Calculated properties

Formula & Space group & Method & Atomic volume [A^3/atom] & measured \\
\hline
Na2PuCl5 & Cmcm & r2SCAN+U & 31.4 & - \\
Mg$_{2}$Cu$_{6}$Al$_{5}$ & Pm$\bar{3}$, no. 200 & r²SCAN & 14.1 & - \\
K$_{3}$Na$_{2}$GaBr$_{6}$ & C2/m, no. 12 & r2SCAN+rVV10 & 31.0 & - \\
Na2Cu2HfSe4 & C2/m & r²SCAN & 20.8 & - \\
K$_{2}$ZrRe$_{2}$N$_{6}$ & C2/m, no. 12 & r²SCAN & 17.5 & - \\
Cs3Ge2Cl7 & I4/mmm & r2SCAN+rVV10 & 31.2 & - \\
CaYb$_{2}$SbBr$_{3}$ & P4/mmm, no. 123 & r2SCAN+rVV10 & 31.1 & - \\
Na$_{2}$Sc$_{2}$ZrSe$_{6}$ & C2/m, no. 12 & r2SCAN+rVV10 & 24.4 & - \\
Cs3Ge2I7 & I4/mmm & r2SCAN+rVV10 & 43.8 & - \\
Na$_{4}$Cd$_{3}$PaO$_{8}$ & R$\bar{3}$m, no. 166 & r²SCAN & 13.3 & - \\
NaH$_{2}$PO$_{2}$ & C2/m, no. 12 & r2SCAN+rVV10 & 14.1 & - \\
Sr$_{2}$Rh$_{2}$Al & C2/c, no. 15 & r²SCAN & 23.1 & - \\
La$_{3}$Ni$_{6}$Rh$_{2}$Pt & R$\bar{3}$m, no. 166 & r²SCAN & 16.3 & - \\
Na$_{2}$BaCeSe$_{4}$ & P2/m, no. 10 & r2SCAN+rVV10 & 28.8 & - \\
La2BiCuS5 & Pnma & r²SCAN & 22.9 & - \\
TiCrGe & I4/mmm, no. 139 & r²SCAN & 15.2 & - \\
half-Heusler ScAuPb & - & r²SCAN & 23.7 & - \\
alpha-NaCuPO$_{4}$ & - & r2SCAN+U & 11.9 & NaCuPO4 (P21/c): volume = 10.92 Å³/atom (297 K, diffraction) \\
C16H13NO2 & P-1 & r2SCAN+rVV10 & 9.0 & volume = 8.84 Å³/atom (150 K, diffraction) \\
MgZr$_{2}$Rh$_{3}$ & Cmmm, no. 65 & r²SCAN & 16.8 & - \\
MoPd$_{6}$Al & P4/mmm, no. 123 & r²SCAN & 14.7 & - \\
NbWB$_{2}$ & Pmc2$_{1}$, no. 26 & r²SCAN & 10.8 & - \\
BaMgB2O5 & C2 & r²SCAN & 13.1 & - \\
LaPdAg & Pmma, no. 51 & r²SCAN & 23.7 & - \\